DFT results

According to r2SCAN meta-GGA, a Zr_Ta center in Ta₂O₅ (space group Pmmn) (x_Zr = 12.5%) has a lattice parameter a of 3.856 Å, a lattice parameter b of 13.13 Å, a lattice constant c of 3.886 Å, an average distance from the dopant site to its 6 nearest neighbors of 2.086 Å and a relative change in volume per atom of 1.741 %.

At the DFT (PBEsol) level, α-WO₃ (space group P4/ncc) shows a lattice parameter a of 5.249 Å and a lattice constant c of 7.871 Å. Measurements on WO3 (P4/ncc) find a = 5.288, c = 7.863 Å (diffraction).

At the r2SCAN meta-GGA level, a W_Pb center in galena (PbS) (1-in-16 replacement) shows a lattice parameter a of 5.931 Å, an average distance from the dopant site to its 6 nearest neighbors of 2.576 Å and a relative change in volume per atom of -2.155 %.

At the r2SCAN meta-GGA level, Sr₇In₃O₂ (space group P2/m) shows a lattice parameter a of 5.116 Å, a lattice parameter b of 5.267 Å and a lattice constant c of 12.98 Å.

According to HSE06+D3, In2Ga4Te3S3 (space group Cm) has a lattice parameter a of 17.15 Å, a lattice parameter b of 3.924 Å, a lattice constant c of 10.28 Å, a volumetric mass density of 4.942 g/cm³, a mean nearest-neighbour (NN) spacing of 2.484 Å and a β (conventional cell) of 106.4 degrees.

At the r2SCAN meta-GGA level, ordered Hf₀.₅Ti₂.₅N₂ (space group P1̄) shows a lattice parameter a of 3.056 Å, a lattice parameter b of 6.128 Å and a lattice constant c of 6.685 Å.

According to HSE06 hybrid DFT, KScSe₂ (space group R3̄m) has a lattice parameter a of 3.993 Å, a lattice constant c of 22.74 Å, a volumetric mass density of 3.839 g/cm³, a mean nearest-neighbour (NN) spacing of 2.870 Å and a minimum distance between any two atoms of 2.738 Å.

At the r2SCAN+D3(BJ) level, Ga6Te4SeS (space group Cm) shows a lattice parameter a of 17.23 Å, a lattice parameter b of 3.967 Å, a lattice constant c of 10.34 Å, a volumetric mass density of 5.102 g/cm³, a mean nearest-neighbour (NN) spacing of 2.481 Å and a β (conventional cell) of 106.8 degrees.